Comparing methods with experiment: lattice constant c

Hf5Ga3 (P63/mcm): lab: 5.686 Å (Si3Mn5 type) | calculated: r2SCAN 5.674 Å; PBE 5.711 Å; PBEsol 5.631 Å
Bi2O2Se (I4/mmm): lab: 12.213 Å (diffraction); 12.21 Å (quoted from Boller 1973); 12.16 Å (tetragonal layered) | calculated: HSE06 12.24 Å; PBEsol 12.15 Å; PBE0 12.24 Å; r2SCAN 12.29 Å; LDA 12.04 Å
WO3 (P63/mcm): lab: 7.663 Å (powder X-ray diffraction) | calculated: r2SCAN 7.498 Å
NaYTe4O10 (P42/nbc): lab: 13.485 Å (298 K, diffraction) | calculated: LDA 13.23 Å; PBE0 13.41 Å; r2SCAN 13.38 Å; PBEsol 13.38 Å; PBE 13.61 Å
3R-Ta2CS2 (R-3m): lab: 25.62 Å (tetradymite type, high-temperature phase) | calculated: PBE+D3(BJ) 25.12 Å; r2SCAN+D3(BJ) 25.56 Å
KCo2S2 (I4/mmm): lab: 13.063 Å (powder, Rietveld refinement) | calculated: r2SCAN 13.69 Å
Sr2MnO3Cl (P4/nmm): lab: 14.771 Å (diffraction) | calculated: r2SCAN 14.65 Å
KNbO3 (P4mm): lab: 4.064 Å (tetragonal, phase above 224 C); 4.064 Å (tetragonal perovskite); 4.063 Å (tetragonal) | calculated: PBEsol 4.061 Å; PBE 4.207 Å; LDA 3.993 Å; r2SCAN 4.105 Å; HSE06 4.135 Å